[PET-OMat-S+D3(BJ) (machine-learned potential)] SnCdK2S4 (I-4, #82): lowest zone-center optical phonon frequency (negative if imaginary) = 54.91 1/cm
[r²SCAN] GaZr2 (I4/mmm, #139): volume = 20.0 Å3/atom; vs experiment: GaZr2 (I4/mcm): volume = 20.39 Å³/atom (diffraction)
[MS-PBEl] Zn2SrF6 (C2/m, #12) (remark: doubtful: it includes the strain energy of another functional's geometry): ΔEf = -2.71 eV atom⁻¹
[AM05] ZnCu2SiS4 (Pmn21, #31), +1.5% uniaxial strain along [001]: strain energy = 1.780 meV per atom, applied uniaxial stress (σ > 0 for tension) = 2.088 GPa
[r²SCAN] AlIrRuTi (F-43m, #216): ΔEf = -1.09 eV atom⁻¹
[r2SCAN+D3(BJ)] CdI2-type HfS2, +1.2% shear strain between [1-100] and [11-20]: strain energy = 0.631 meV per atom, stress in shear = 0.757 GPa
[r²SCAN] L12 TiPt3 (Pm-3m), at 4 GPa: lowest zone-center optical phonon frequency (negative if imaginary) = 105.3 1/cm
[HSE12] In2AuPd (P-3m1, #164) (remark: without LO-TO splitting): highest optical phonon frequency at Γ = 195 1/cm
[HSEsol] Co2GaGe (Fm-3m), +1.5% biaxial strain in the (001) plane: theoretical electronic band gap = 0.00 eV
[LDA] CdZnSc4O8 (F-43m): theoretical electronic band gap = 2.94 eV
[r²SCAN] Co2Cu5Ni (P2/m): volume = 11.2 Å3/atom
[AM05] chalcopyrite-type CuPN2, +0.8% uniaxial strain along [001]: theoretical direct gap Eg,dir = 1.979 eV